Calculated properties

* platinum disulfide (PtS₂) (space group R3̄m, no. 166), -3.6% biaxial strain parallel to (0001), zero out-of-plane strain: r2SCAN+D3(BJ) computed smallest direct gap 1.197 eV
* Ga₃InP₂As₂ (space group P3m1, no. 156): HSE computed smallest direct gap 0.929 eV
* ScHg₂CuSe₄ (space group I4̄, no. 82), at the lattice parameters of CuHg₂AlSe₄: evGW@r2SCAN computed smallest direct gap 1.417 eV
* Na₃ScY₂O₆ (space group C2/m, no. 12), at the lattice parameters of Y₂ScCu₃O₆: r2SCAN+D3(BJ) computed smallest direct gap 2.706 eV
* Ag2InAlTe2Se2 (space group P1): HSE computed smallest direct gap 1.486 eV
* boron nitride (BN) (space group P6̄m2, no. 187): DD-PBE0 computed smallest direct gap 6.675 eV; vs measured: BN (hexagonal layered, P63/mmc): smallest direct gap = 6.36 eV (film, 300 K, photocurrent excitation spectroscopy)
* Zn₃CdSe₄ (space group P3m1, no. 156): HSE computed smallest direct gap 1.911 eV; vs measured: Zn3CdSe4 (alloy, F-43m): band gap = 2.46 eV (film, 15 K, photoluminescence)
* Ge₆S₅Te (space group C2/m, no. 12): M05-2X computed smallest direct gap 2.252 eV